How well do first-principles methods describe orthorhombic CaTiO3 (Pnma)?

### Longitudinal speed of sound
| source | value | notes |
|---|---|---|
| GGA-PBEsol | 8.98 km/s | calculated |
| rigid-ion Morse (force field) | 8.911 km/s | calculated |
| MACE-MPA-0+D3(BJ) (machine-learned potential) | 8.95 km/s | calculated |
| r²SCAN | 9.18 km/s | calculated |
| HSE | 9.252 km/s | calculated |
| lab | 8.84 km/s | perovskite, isotropic aggregate value |

### Band gap
| source | value | notes |
|---|---|---|
| HSE | 3.93 eV | calculated |
| AM05 | 2.41 eV | calculated |
| GGA-PBE | 2.41 eV | calculated |
| GGA-PBEsol | 2.43 eV | calculated |
| r²SCAN | 2.83 eV | calculated |
| mBJ | 3.35 eV | calculated |
| LDA | 2.31 eV | calculated |
| r2SCAN+rVV10 | 2.83 eV | calculated |
| GLLB-SC | 4.57 eV | calculated |
| GW (G0W0 from r2SCAN) | 4.28 eV | calculated |
| r2SCAN+U | 3.00 eV | calculated |
| G0W0 from r2SCAN, by G0W0, as the ionisation rates use it | 4.28 eV | calculated |
| PBE0 | 4.68 eV | calculated |
| PBEsol+U | 2.98 eV | calculated |
| lab | 3.5 eV | powder |
| lab | 3.4 eV | single crystal |
| lab | 3.24 eV | powder, diffuse reflectance |
| lab | 3.62 eV | - |